Calculations on Ga2SeS [R3m] (-1% biaxial strain in the (0001) plane) with r2SCAN+D3(BJ) yield a hole mass (harmonic mean over directions) of 0.414 m_e, an energy relative to the unstrained cell of 2.115 meV/atom and a mean in-plane stress, positive in tension of -1.403 GPa.

Calculations on C$_{6}$H$_{11}$Cl$_{3}$O$_{2}$ [P2$_{1}$/c] with rVV10 yield a volume of 9.9 Å³ per atom. In experiments on it, the volume is 11.32 Å³/atom (223 K, diffraction).

With r2SCANh, we obtain for Hf2SnS4Se2 [P3m1] (-0.75% biaxial strain in the (0001) plane) a calculated band gap of 1.33 eV.

With PBEsol+SOC, we obtain for CeSF [P4/nmm] (biaxial ε$_{∥}$ = +1.5%, (001) plane) a net moment of 0.29 μB per atom.

With MS-PBEl, we obtain for TaPtGe [P2$_{1}$/m] an energy of formation of -0.44 eV per atom.

Calculations on Cu$_{8}$Ga [I4/mmm] (+1% [001] uniaxial strain) with DFT-r2SCAN yield a volume of 11.8 Å³ per atom.

With DFT-HSE06, we obtain for Ca2TiGeO6 [I4/m] an onset of strong absorption (10 per μm) of 5.236 eV, a reflectance at 589 nm of 11.81 %, a refractive index at 589 nm of 2.047, an extinction coefficient at 589 nm of 0.000, a refractive index at 193 nm of 1.851 and an extinction coefficient at 193 nm of 0.875.

Calculations on Cr2MoCo5 [Cmmm] with DFT-r2SCAN yield a bulk modulus of 282 GPa.

With GFN1-xTB (tight binding), we obtain for Si$_{5}$C [P2/m] a density of states within about 0.4 eV of the Fermi level of 0.177 states/eV per atom.

Calculations on VNiSi$_{3}$ [P2/m] with DFT-HSE06 (remark: doubtful: the cell isn't fully relaxed) yield a calculated band gap of 0.00 eV.

With DFT (LDA), we obtain for SrRhIrGe$_{2}$ [I-4m2] (biaxial ε$_{∥}$ = +1.5%, (110) plane) a density of states within about 0.2 eV of the Fermi level of 0.278 states/eV per atom, an energy relative to the unstrained cell of 5.309 meV/atom and a mean in-plane stress, positive in tension of 3.272 GPa.

Calculations on Rb2PdH6 [Fm-3m] (-1% biaxial strain in the (001) plane) with DFT-HSE06 yield a calculated smallest direct gap of 4.508 eV, an energy relative to the unstrained cell of 0.287 meV/atom and a mean in-plane stress, positive in tension of -0.264 GPa.

With DFT-r2SCAN, we obtain for CoPb$_{2}$ [Fddd] (cell parameters taken from CoIn$_{2}$) a density of states within about 0.4 eV of the Fermi level of 0.630 states/eV per atom.

Calculations on Mn$_{2}$CSb [P6$_{3}$/mmc] with OFR2 yield a volume of 13.3 Å³ per atom.

Calculations on Ti2Co3NiSiGe3 [P1] (-1% uniaxial strain along [100]) with r2SCAN+SOC yield a density of states within about 0.2 eV of the Fermi level of 0.685 states/eV per atom.

Calculations on Ag$_{2}$MgSiS$_{4}$ [Pmn2$_{1}$] (cell parameters taken from Ag$_{2}$CdSiS$_{4}$) with PBE0 yield a calculated smallest direct gap of 3.456 eV.

Calculations on B3 BeSe with WC yield a hole mass (harmonic mean over directions) of 0.351 m_e.

With HSE06+D3(BJ), we obtain for TiS$_{2}$O$_{6}$ [P-3m1] (cell parameters taken from ZrS$_{2}$O$_{6}$) a calculated band gap of 2.83 eV.

Calculations on Ga6AlP6Sb [R3m] with DFT-HSE06 yield a calculated band gap of 0.66 eV.

With MS2, we obtain for NbW$_{2}$Pt$_{2}$Al$_{4}$ [C222] (remark: doubtful: the average over energy may be far from the value at the Fermi level itself, and can even change the other way) a density of states within about 0.2 eV of the Fermi level of 0.689 states/eV per atom.

Calculations on BaSiF [R-3m] with PET-MAD-S 1.6 (machine-learned potential) (remark: without LO-TO splitting) yield a top optical phonon of 360 cm⁻¹.

With MS1, we obtain for α-PbO2-type GeO$_{2}$ (remark: doubtful) a hole mass (harmonic mean over directions) of 0.876 m_e.

Calculations on MoCoCu2 [P4/mmm] with DFT-PBEsol yield a density of states within about 0.2 eV of the Fermi level of 1.398 states/eV per atom, a mean Fermi velocity of 2.584 10⁵ m/s, a spin polarisation near the Fermi level of 6.74 % and a largest spin moment on one atom of 0.337 μB.

Calculations on La$_{2}$Nb$_{2}$SiO$_{9}$ [C2/m] with SevenNet-l3i5+D3(BJ) (machine-learned potential) yield an energy of formation of -2.99 eV per atom.